Calculated properties

SbNbS4 [Cmmm] by PET-OMAD-S (machine-learned potential) (remark: without LO-TO splitting) → ω_max(Γ) 359 1/cm
Pb2TiFeO6 [P4/mmm] by r2SCAN+rVV10 → V/N 11.8 Å3/atom
CuZnO2 [Ima2] by revPBE (remark: doubtful) → formation energy per atom -0.90 eV/atom
GeSSe [P3m1] by PBE+D3(BJ) → Voigt–Reuss–Hill shear modulus 22.17 GPa, Hill Young's modulus E_H 56.16 GPa, C11 127.0 GPa, C12 43.77 GPa, C13 17.60 GPa, C33 33.71 GPa
chromium(II) bromide [C2/m] by HSE06 (remark: not the ground state) → highest spin moment of any atom 3.796 μB
IrWO5 [Amm2] by PBE → V/N 13.4 Å3/atom
CdGa2GeN4 [I-4], +0.75% (001) biaxial strain by SevenNet-l3i5 (machine-learned potential) → V/N 12.7 Å3/atom
GeSi3 [P2/m], +1.6% (001) biaxial strain by r2SCAN → V/N 21.2 Å3/atom
SrAl2Si2 [P-3m1] by r2SCAN+rVV10 (remark: doubtful: it includes the strain energy of another functional's geometry) → formation energy per atom -0.36 eV/atom
WAsI [Pm], -1.5% (001) biaxial strain by r2SCAN+D3(BJ) → first-shell I bond distance (max.) 2.826 Å, ε_zz (z normal to the (001) plane) 0.695 %
rock-salt ZrN [Fm-3m] by TPSS → V/N 12.1 Å3/atom; vs experiment: volume 11.99 Å³/atom (diffraction)
Ni2Ge [P63/mmc] by PBE → formation energy per atom -0.28 eV/atom; vs experiment: Ni2Ge (Pnma): formation enthalpy -111 kJ/mol
SrAl2PbO6 [Imm2] by r2SCAN (remark: doubtful: it includes the strain energy of another functional's geometry) → formation energy per atom -2.61 eV/atom
NaAg4Sb2 [R-3m], +3% uniaxial strain along [1-100], other dimensions held by PET-OMat-S (machine-learned potential) → ΔE vs. the undeformed cell 5.334 meV/atom, axial stress under uniaxial loading (tensile positive) 2.347 GPa
B3PSb2 [P3m1], +2% (0001) biaxial strain by PBEsol → hole effective mass (harmonic mean over directions) 0.221 m0, ΔE vs. the undeformed cell 11.04 meV/atom, direction-averaged in-plane stress σ_ip (positive for tension) 5.446 GPa
Al4PAs3 [Cm] by LAK → V/N 22.8 Å3/atom
NbMoSe2S2 [P3m1], -1.5% uniaxial strain along [1-100] by SCAN → DOS within ~0.2 eV of E_F 0.447 states/eV per atom
PbCdS2 [Cm] by HSE06@PBE → calculated lowest direct bandgap 1.988 eV
CaSrTi2O6 [P4/mmm], using the CaSrHf2O6 cell parameters by PBE → m_e* 0.63 m0
Zr3CN [R3c] by PET-OMAD-S (machine-learned potential) → Voigt–Reuss–Hill shear modulus 98.86 GPa, Hill Young's modulus E_H 243.5 GPa, C11 282.1 GPa, C12 92.73 GPa, C13 69.82 GPa, C33 331.6 GPa
ZnBi2TiO6 [Amm2] by PBE → formation energy per atom -1.77 eV/atom
RuNiGeSi [P4mm] by MACE-MPA-0 (machine-learned potential) → wavenumber of the lowest-lying optical phonon at the Brillouin zone centre (negative if imaginary) 84.56 1/cm
SbTaO4 [I-4m2] by PBEsol → hole effective mass (harmonic mean over directions) 0.590 m0
rutile SnO2 [P42/mnm], -1% biaxial strain in the (110) plane by PBEsol → ΔE vs. the undeformed cell 4.221 meV/atom, direction-averaged in-plane stress σ_ip (positive for tension) -5.454 GPa
chromium nitride [I4/mmm] by HSE06 → net magnetization 0.00 μB per atom
hexagonal LiO [P63/mmc], +1% uniaxial strain along [11-20] by PBEsol (remark: without LO-TO splitting) → ω_max(Γ) 829 1/cm; vs experiment: unstrained LiO (P63/mmc): highest zone-centre phonon 788 cm⁻¹ (powder, Raman)
cubic strontium titanate [Pm-3m], -1% (001) biaxial strain by r2SCAN → calculated energy gap 2.33 eV; vs experiment: unstrained SrTiO3 (perovskite, Pm-3m): band gap 3.3 eV
Hf3ZrO8 [Amm2], +0.5% uniaxial strain along [001] by PBE → first-shell O bond distance (max.) 2.077 Å, average lateral strain -0.047 %
Ge3Si [P-6m2], +2% axial strain along [0001] at fixed cross-section by LDA → wavenumber of the lowest-lying optical phonon at the Brillouin zone centre (negative if imaginary) 54.69 1/cm
ZrMoPtSe6 [R3] by rev-vdW-DF2 → volumetric mass density 6.964 g/cm3, mean nearest-neighbour distance 2.577 Å, a-axis lattice constant 6.230 Å, unit-cell parameter c 18.22 Å, mean distance between the molybdenum site and the 6 closest atoms 2.580 Å
In2AlN3 [I-4m2] by GLLB-SC → hole effective mass (harmonic mean over directions) 0.241 m0
InBSb2 [P-4m2], +2% (001) biaxial strain by PBEsol → calculated energy gap 0.00 eV